{"formula": "InAl₃N₂As₂", "sg": "P3m1", "case": "shear strain of +2.4% between the [11̄00] and [112̄0] directions", "xc": "r2SCAN meta-GGA", "density of states within about 0.2 eV of the Fermi level [states/eV per atom]": 0.052, "energy relative to the unstrained cell [meV/atom]": 1.099, "shear stress [GPa]": 0.890}
{"formula": "Fe2CoIr6", "sg": "P-31m", "case": "+3% biaxial strain in the (0001) plane", "xc": "WC", "density of states within about 0.2 eV of the Fermi level [states/eV per atom]": 1.051, "spin polarisation near the Fermi level [%]": -10.50, "largest spin moment on one atom [μB]": 2.591}
{"formula": "MgTi5", "sg": "P-6m2", "xc": "HSEsol", "density of states within about 0.2 eV of the Fermi level [states/eV per atom]": 0.536}
{"formula": "VMnZn", "sg": "I4mm", "xc": "LAK", "density of states within about 0.2 eV of the Fermi level [states/eV per atom]": 0.506, "mean Fermi velocity [10⁵ m/s]": 1.795}
{"formula": "HfTiLi₂", "sg": "P4mm", "case": "with the lattice vectors of HfTiAg₂", "xc": "WC", "density of states within about 0.2 eV of the Fermi level [states/eV per atom]": 0.857, "mean Fermi velocity [10⁵ m/s]": 3.052}
{"formula": "WIr₂Ga", "sg": "P4/mmm", "case": "with the lattice vectors of TaIr₂Ga", "xc": "r2SCAN meta-GGA", "density of states within about 0.2 eV of the Fermi level [states/eV per atom]": 0.270, "mean Fermi velocity [10⁵ m/s]": 7.618, "Drude plasma energy (mean over directions) [eV]": 5.628, "Drude plasma energy (in the basal plane) [eV]": 5.593, "Drude plasma energy (along c) [eV]": 5.697, "resistivity times mean free path, ρλ (mean over directions) [10⁻¹⁶ Ω m²]": 13.96}
{"formula": "TiIrCoAl", "sg": "F4̄3m", "case": "under an applied pressure of 12 GPa", "xc": "r²SCAN+rVV10", "density of states within about 0.2 eV of the Fermi level [states/eV per atom]": 0.260, "mean Fermi velocity [10⁵ m/s]": 4.633, "spin polarisation near the Fermi level [%]": 99.99, "largest spin moment on one atom [μB]": 1.205}
{"formula": "Hf2Sn", "sg": "I4/mmm", "case": "on the lattice of Ti2Sn", "xc": "GGA-PBEsol", "density of states within about 0.2 eV of the Fermi level [states/eV per atom]": 0.518, "mean Fermi velocity [10⁵ m/s]": 3.393, "Drude plasma energy (mean over directions) [eV]": 3.100, "Drude plasma energy (in the basal plane) [eV]": 2.833, "Drude plasma energy (along c) [eV]": 3.576, "resistivity times mean free path, ρλ (mean over directions) [10⁻¹⁶ Ω m²]": 24.55}
{"formula": "Rb₂RuClBr₅", "sg": "I4mm", "case": "with the lattice vectors of Cs₂RuClBr₅", "xc": "PBEsol+SOC", "density of states within about 0.2 eV of the Fermi level [states/eV per atom]": 0.628, "largest spin moment on one atom [μB]": 1.355, "largest orbital moment on one atom, in size [μB]": 0.259}
{"formula": "C54 TiSi2", "sg": "Fddd", "case": "+2.4% uniaxial strain along [001]", "xc": "r2SCAN meta-GGA", "density of states within about 0.2 eV of the Fermi level [states/eV per atom]": 0.363, "Drude plasma energy (mean over directions) [eV]": 5.268, "resistivity times mean free path, ρλ (mean over directions) [10⁻¹⁶ Ω m²]": 11.89, "uniaxial stress, positive in tension [GPa]": 8.938, "measured": "unstrained TiSi2 (Fddd): plasma energy 4.2 eV (Drude fit to optical constants)"}
{"formula": "Mg₆AuGa", "sg": "I4/mmm", "xc": "optB86b-vdW", "density of states within about 0.2 eV of the Fermi level [states/eV per atom]": 0.342}
{"formula": "PdAl", "sg": "Pmmn", "xc": "v2-sregTM", "density of states within about 0.2 eV of the Fermi level [states/eV per atom]": 0.467, "mean Fermi velocity [10⁵ m/s]": 6.523}
{"formula": "SrYAg₂", "sg": "P4/mmm", "case": "with the lattice vectors of SrCaAg₂", "xc": "r2SCAN meta-GGA", "remark": "doubtful: the average over energy may be far from the value at the Fermi level itself, and can even change the other way", "density of states within about 0.2 eV of the Fermi level [states/eV per atom]": 0.828}
{"formula": "L12 CrPd₃", "sg": "Pm3̄m", "case": "shear strain of +2.25% between the [110] and [001] directions", "xc": "r²SCAN+rVV10", "remark": "not the ground state", "density of states within about 0.2 eV of the Fermi level [states/eV per atom]": 1.336, "mean Fermi velocity [10⁵ m/s]": 2.757, "spin polarisation near the Fermi level [%]": 50.22, "largest spin moment on one atom [μB]": 3.394, "energy relative to the unstrained cell [meV/atom]": 2.068, "shear stress [GPa]": 2.058}
{"formula": "NiAgTe", "sg": "P4/nmm", "xc": "HISS", "density of states within about 0.2 eV of the Fermi level [states/eV per atom]": 0.334}
{"formula": "Au₂CdPbS₂Se₂", "sg": "Fmm2", "case": "with the lattice vectors of Ag₂CdPbS₂Se₂", "xc": "r2SCAN meta-GGA", "density of states within about 0.2 eV of the Fermi level [states/eV per atom]": 0.382}
{"formula": "SrCaCu₂", "sg": "Fm3̄m", "xc": "DFT-LDA", "density of states within about 0.2 eV of the Fermi level [states/eV per atom]": 0.723, "mean Fermi velocity [10⁵ m/s]": 5.519}
{"formula": "BaIrNiCu", "sg": "R3m", "case": "under biaxial strain of +0.8% in the (0001) plane", "xc": "HISS", "density of states within about 0.2 eV of the Fermi level [states/eV per atom]": 0.249, "energy relative to the unstrained cell [meV/atom]": 2.423, "mean in-plane stress, positive in tension [GPa]": 2.352}
{"formula": "Pt₃Si₂", "sg": "P3̄m1", "xc": "r2SCAN meta-GGA", "density of states within about 0.2 eV of the Fermi level [states/eV per atom]": 0.348, "Drude plasma energy (mean over directions) [eV]": 7.343, "Drude plasma energy (in the basal plane) [eV]": 7.810, "Drude plasma energy (along c) [eV]": 6.305, "resistivity times mean free path, ρλ (mean over directions) [10⁻¹⁶ Ω m²]": 9.032, "resistivity times mean free path, ρλ (in the basal plane) [10⁻¹⁶ Ω m²]": 8.046}
{"formula": "LiBaN", "sg": "P4₂/mmc", "xc": "GGA-PBEsol", "density of states within about 0.2 eV of the Fermi level [states/eV per atom]": 0.100, "shear modulus (Hill average) [GPa]": 18.53, "Young's modulus (Hill average) [GPa]": 49.25, "elastic constant C11 [GPa]": 84.39, "elastic constant C12 [GPa]": 20.76, "elastic constant C13 [GPa]": 31.99}
{"formula": "NbTa2W3", "sg": "P-3m1", "xc": "HSE06 hybrid DFT", "density of states within about 0.2 eV of the Fermi level [states/eV per atom]": 0.774}
{"formula": "SrZnGa₄", "sg": "P6/mmm", "xc": "AM05", "density of states within about 0.2 eV of the Fermi level [states/eV per atom]": 0.418}
{"formula": "Ge₂SiC", "sg": "P4̄m2", "case": "under an applied pressure of 6 GPa", "xc": "GGA-PBEsol", "density of states within about 0.2 eV of the Fermi level [states/eV per atom]": 0.063}
{"formula": "NbTiGe", "sg": "I4/mmm", "xc": "MS-PBEl", "density of states within about 0.2 eV of the Fermi level [states/eV per atom]": 0.595}
{"formula": "diyttrium carbide", "sg": "P3̄m1", "xc": "HSE06 hybrid DFT", "density of states within about 0.2 eV of the Fermi level [states/eV per atom]": 0.681, "mean Fermi velocity [10⁵ m/s]": 2.497}
{"formula": "Sc₂Rh₆B", "sg": "Fm3̄m", "case": "with the lattice vectors of Ti₂Rh₆B", "xc": "r²SCAN+D3(BJ)", "density of states within about 0.2 eV of the Fermi level [states/eV per atom]": 0.534}
{"formula": "MoRu₂Ni₂", "sg": "I4mm", "xc": "HSE06 hybrid DFT", "density of states within about 0.2 eV of the Fermi level [states/eV per atom]": 0.801, "shear modulus (Hill average) [GPa]": 116.8, "Young's modulus (Hill average) [GPa]": 307.9, "elastic constant C11 [GPa]": 440.8, "elastic constant C12 [GPa]": 176.0, "elastic constant C13 [GPa]": 235.6}
{"formula": "Ti₃Si", "sg": "Pm3̄m", "xc": "AM05", "remark": "doubtful: the average over energy may be far from the value at the Fermi level itself, and can even change the other way", "density of states within about 0.2 eV of the Fermi level [states/eV per atom]": 1.230}
{"formula": "Hf₂Mo", "sg": "Cmcm", "case": "[010] axis strained uniaxially by +1%", "xc": "GGA-PBEsol", "density of states within about 0.2 eV of the Fermi level [states/eV per atom]": 1.188, "energy relative to the unstrained cell [meV/atom]": 0.826, "uniaxial stress, positive in tension [GPa]": 1.217}
{"formula": "Na₂NiZnO₄", "sg": "P2/m", "case": "[100] axis strained uniaxially by +2.4%", "xc": "SOGGA", "density of states within about 0.2 eV of the Fermi level [states/eV per atom]": 0.361, "energy relative to the unstrained cell [meV/atom]": 2.902, "uniaxial stress, positive in tension [GPa]": 4.050}
{"formula": "NbWTi₂Si₄", "sg": "Pmm2", "xc": "r2SCAN meta-GGA", "density of states within about 0.2 eV of the Fermi level [states/eV per atom]": 0.488}
{"formula": "YNiAgZn", "sg": "R3m", "xc": "vdW-DF-C09", "density of states within about 0.2 eV of the Fermi level [states/eV per atom]": 0.576, "mean Fermi velocity [10⁵ m/s]": 5.126}